Simulation summary

defect chalcopyrite CdIn$_2$Te$_4$; DD-r2SCANH; calculated band gap E$_g$: 1.88 eV [observed: band gap = 1.15 eV (indirect)]
tetragonal GaAl$_2$N$_3$ [I4/mmm, no. 139], -2.4% biaxial strain in the (001) plane; r²SCAN (remark: doubtful); phonon thermal conductivity along the c-axis at 300 K: 24.11 W m-1 K-1
rhombohedral La$_4$Mg$_3$Ga [R$\bar{3}$m, no. 166], +1.5% uniaxial strain along [1-100]; GGA-PBEsol; volume: 28.7 Å³ per atom
cubic ZrAuCuAl [F$\bar{4}$3m, no. 216], on the lattice of ZrNiCuAl; EAM (force field); softest optical mode frequency at q = 0 (negative if unstable): 147.6 1/cm
moissanite-6H (SiC); GFN1-xTB (tight binding); volume: 11.3 Å³ per atom [observed: volume = 10.36 Å³/atom (6-layer polytype, diffraction)]
rhombohedral PdTe [R3m, no. 160]; OFR2; calculated band gap E$_g$: 0.00 eV [observed: PdTe (P63/mmc): band gap = 0 eV (a metal, no gap)]
trigonal Sc$_2$MnCo$_2$Sn [P$\bar{3}$m1, no. 164]; MACE-MPA-0 (machine-learned potential) (remark: without LO-TO splitting); highest Γ-point phonon frequency: 235 1/cm
In6N3PAs2 [P31m], at 2 GPa; r²SCAN; unit-cell parameter a: 6.655 Å; lattice parameter c: 6.454 Å; volumetric mass density: 6.117 g cm⁻³; average nearest-neighbor distance ⟨d$_{NN}$⟩: 2.275 Å; shortest N–X distance (X in the first shell): 2.158 Å; longest N–neighbour distance in the first coordination sphere: 2.289 Å
rhombohedral ordered GaAs$_{0.4}$Sb$_{0.6}$ [R3m, no. 160]; MACE-MPA-0 (machine-learned potential); softest optical mode frequency at q = 0 (negative if unstable): 32.56 1/cm
NaH2N [P-421m], -0.5% biaxial strain in the (001) plane; DD-RSH-CAM; calculated minimum direct band gap: 6.133 eV
MgTl2SiSe4 [I-42m]; GLLB-SC; calculated minimum direct band gap: 1.761 eV
Sr3Ca3SnS8 [R-3m], +1.5% uniaxial strain along [11-20]; GGA-PBEsol; strain energy: 1.218 meV per atom; uniaxial normal stress (compression negative): 1.016 GPa